First-principles data

Formula, Space group, Case, Method, Remark, Result, measured
cubic HfNbF6, "Fm-3m, No. 225", -, LDA, -, density of states within about 0.2 eV of the Fermi level 1.260 states/eV per atom, -
PbSiGe2, Pmm2, -, rMS-RPBEl, -, density of states within about 0.2 eV of the Fermi level 0.080 states/eV per atom, -
trigonal TaPtS3Se, "P3m1, No. 156", -, rVV10, -, volume 21 Å³/atom, -
orthorhombic ordered In0.8Ga0.2P0.6As0.4, "Imm2, No. 44", -, PET-OMat-S (machine-learned potential), without LO-TO splitting, highest zone-center phonon frequency 331 cm-1, -
monoclinic TiVO4, "C2/m, No. 12", -, PBEsol, -, largest spin moment on one atom 0.871 μB, -
Mn4CoPd15, P4/mmm, -, PBEsol, -, formation energy -0.1 eV/atom, -
rhombohedral In6AlSb7, "R3m, No. 160", -, r2SCAN, -, calculated smallest direct gap 0.221 eV, -
LuRu, Pm-3m, on the lattice of ScRu, PBEsol, -, bulk modulus 223 GPa, -
VCd3, Pm-3m, -, MS0, doubtful: the cell isn't fully relaxed, calculated band gap 0.0 eV, -
rhombohedral Ba6Pd5O15, "R32, No. 155", -, HSE12s, "doubtful: a missing or small moment may come from starting with too little spin, or none", calculated smallest direct gap 1.625 eV, -
orthorhombic HoSCl, "Pmmn, No. 59", at a pressure of 2 GPa, SOGGA, "doubtful: the cells may be in different spin or electronic states, so their differences needn't come from the stated change", calculated band gap 0.0 eV, -
orthorhombic FeAu4Cu3, "Pmmm, No. 47", -, HSE06, doubtful: it relaxed to a cell whose proportions differ from the given one's by over 8%, volume 15 Å³/atom, -
orthorhombic PTeF3, "Pmn2_1, No. 31", at a pressure of 8 GPa, r2SCAN+D3(BJ), -, volume 16 Å³/atom, -
B2 TaRu, "Pm-3m, No. 221", -, AM05+SOC, -, volume 15 Å³/atom, volume 16.19 Å³/atom (diffraction)
cubic TaTiW2, "Fm-3m, No. 225", -, PET-MAD-S 1.6 (machine-learned potential), -, formation energy -0.1 eV/atom, -
monoclinic Fe3Ir2Pt4Ni3, "P2/m, No. 10", -, PET-OMat-S (machine-learned potential), -, bulk modulus 119 GPa, -
Hg5S2Se2Te, C2/m, -, r2SCAN, -, density 9.293 g/cm³; mean distance to the nearest neighbour 2.699 Å; lattice constant a 13.67 Å; lattice constant b 4.075 Å; lattice constant c 10.00 Å; β of the conventional cell 119.8 °, -
monoclinic ordered Cd0.5Zn0.5Te, "Pm, No. 6", -, PBEsol, -, hole mass (harmonic mean over directions) 0.207 m_e, -
rhombohedral ordered In0.5Ga0.5As, "R-3m, No. 166", "(11-20)-plane biaxial strain: +1.5%, cell clamped out of plane", PBEsol, -, density of states within about 0.2 eV of the Fermi level 0.554 states/eV per atom; mean Fermi velocity 7.759 10⁵ m/s, -
monoclinic BaTi2TlO6, "Cm, No. 8", -, r2SCAN, -, density 5.610 g/cm³; mean distance to the nearest neighbour 1.971 Å; lattice constant a 9.532 Å; lattice constant b 5.756 Å; β of the conventional cell 116.5 °, -
trigonal Ca2PbI6, "P-31m, No. 162", -, HSE06+D3, -, lattice constant a 7.900 Å; lattice constant c 7.147 Å; density 4.508 g/cm³; mean distance to the nearest neighbour 3.156 Å, -
orthorhombic ordered In0.25Ga0.75As0.5Sb0.5, "Pmm2, No. 25", -, PBEsol, -, formation energy -0.2 eV/atom, -
triclinic CH8N4O4Te, "P-1, No. 2", (100) plane strained biaxially by -2%, r2SCAN+D3(BJ), -, mean electron effective mass 0.95 m_e, -
orthorhombic CrFe2Si3, "Cmmm, No. 65", -, r2SCAN, -, calculated band gap 0.0 eV, -
cubic Lu6In2O, "Fm-3m, No. 225", (001) plane strained biaxially by +2%, r2SCAN, -, "density of states within about 0.2 eV of the Fermi level 0.908 states/eV per atom; energy relative to the unstrained cell 5.779 meV/atom; mean in-plane stress, positive in tension 2.926 GPa", -
orthorhombic V3PtB4, "Pmmm, No. 47", (001) plane strained biaxially by -3%, PET-OMAD-S (machine-learned potential), -, volume 9 Å³/atom, -
cubic Rb2SiH6, "Fm-3m, No. 225", cell parameters taken from Cs2SiH6, BLYP, -, calculated band gap 1.9 eV, -
orthorhombic Ti2CoPd3Ge3, "Amm2, No. 38", -, SOGGA, -, net magnetic moment 0.2 μB/atom, -
trigonal PbMg2S3, "P3m1, No. 156", -, HSE06, -, formation energy -1.1 eV/atom, -
tetragonal Cs3FeO4, "I4/mmm, No. 139", -, r2SCAN, -, volume 23 Å³/atom, -
orthorhombic Ta3Co4Ge2Si2, "Immm, No. 71", -, HSE06, -, density of states within about 0.4 eV of the Fermi level 0.294 states/eV per atom, -
orthorhombic MnFeGe, "Pmmn, No. 59", -, r2SCAN, -, net magnetic moment 1.8 μB/atom, -